Simulation summary

| compound | space group | functional | volume [Å³ per atom] | experiment |
|---|---|---|---|---|
| Cs7Co7O16 | P-4 | r2SCAN+U | 20 | - |
| RbNdO2 | R-3m | r²SCAN | 19 | volume 18.70 Å³/atom (diffraction) |
| SrPd2Si2 | I4/mmm | PBEsol | 18 | - |
| orthorhombic antiperovskite Ca3PN | - | PBE | 21 | Ca3PN (Pm-3m): volume 21.16 Å³/atom (diffraction) |
| LiAg2NbSe4 | P-42m | r²SCAN | 30 | - |
| Cd3BeS4 | I-42m | r2SCANh | 22 | - |
| K2MnBr6 | P4/mnc | r2SCAN+rVV10 | 29 | - |
| NaTlSn2 | I4/mmm | r²SCAN | 27 | - |